{"formula": "YCu", "case": "(110) slab, ~7 Å thick, outermost Y replaced by Zn", "xc": "GGA-PBEsol", "near-Fermi-level density of states (DOS, window half-width ≈ 0.2 eV) [states/eV per atom]": 0.631}
{"formula": "orthorhombic PdNiSi₂ (0 1 0) surface", "sg": "Pmc2₁, #26", "case": "slab thickness = 17.8 Å", "xc": "GGA-PBEsol", "near-Fermi-level density of states (DOS, window half-width ≈ 0.2 eV) [states/eV per atom]": 0.417}
{"formula": "tetragonal Co₂ZnSn (1 1 0) surface", "sg": "P4/mmm, #123", "case": "slab thickness = 8.6 Å", "xc": "GGA-PBE", "near-Fermi-level density of states (DOS, window half-width ≈ 0.2 eV) [states/eV per atom]": 0.824, "spin polarization near the Fermi level [%]": -19.29, "maximum local spin moment [Bohr magnetons]": 0.209}
{"formula": "TiMoSi4", "sg": "F222", "xc": "GGA-PBEsol", "near-Fermi-level density of states (DOS, window half-width ≈ 0.2 eV) [states/eV per atom]": 0.363}
{"formula": "CaAl₂Si₂", "case": "(112̄0) slab, ~8 Å thick, outermost Ca replaced by Y", "xc": "LDA", "near-Fermi-level density of states (DOS, window half-width ≈ 0.2 eV) [states/eV per atom]": 0.472}
{"formula": "V2N", "sg": "I41/amd", "case": "(110) surface, 4.2 Å film", "xc": "GGA-PBE", "near-Fermi-level density of states (DOS, window half-width ≈ 0.2 eV) [states/eV per atom]": 1.157}
{"formula": "hexagonal NiPt", "sg": "P6̄m2, #187", "xc": "vdW-DF-cx", "near-Fermi-level density of states (DOS, window half-width ≈ 0.2 eV) [states/eV per atom]": 1.833, "mean magnitude of the group velocity on the Fermi surface [10⁵ m/s]": 2.415, "spin polarization near the Fermi level [%]": -75.48, "maximum local spin moment [Bohr magnetons]": 0.806, "experimental value": "Ni0.5Pt0.5 (alloy, Fm-3m): ordered moment 0.28 μB (for Ni, magnetic diffuse neutron scattering)"}
{"formula": "tetragonal molybdenum diarsenide (MoAs₂)", "sg": "I4/mmm, #139", "case": "(1 0 0) surface, slab thickness = 5.0 Å", "xc": "GGA-PBEsol", "near-Fermi-level density of states (DOS, window half-width ≈ 0.2 eV) [states/eV per atom]": 0.593}
{"formula": "CoNi₂", "case": "(0001) slab, film thickness ~12 Å, {111}-oriented with respect to the parent cubic axes, Cu in place of the outermost Ni", "xc": "GGA-PBEsol", "near-Fermi-level density of states (DOS, window half-width ≈ 0.2 eV) [states/eV per atom]": 1.056, "spin polarization near the Fermi level [%]": -66.84, "maximum local spin moment [Bohr magnetons]": 1.591}
{"formula": "tetragonal Sr₂SnBiP₂ (1 1 0) surface", "sg": "P4mm, #99", "case": "slab thickness = 9.4 Å", "xc": "GGA-PBE", "near-Fermi-level density of states (DOS, window half-width ≈ 0.2 eV) [states/eV per atom]": 0.417}
{"formula": "cupric oxide (CuO)", "case": "(101) slab, ~8 Å thick, outermost O replaced by S", "xc": "PBE+D4", "near-Fermi-level density of states (DOS, window half-width ≈ 0.2 eV) [states/eV per atom]": 0.403, "spin polarization near the Fermi level [%]": 4.79, "maximum local spin moment [Bohr magnetons]": 0.349}
{"formula": "trigonal hafnium ditelluride (HfTe₂)", "sg": "P3̄m1, #164", "case": "two-dimensional crystal, 3-layer slab", "xc": "LDA", "near-Fermi-level density of states (DOS, window half-width ≈ 0.2 eV) [states/eV per atom]": 0.295}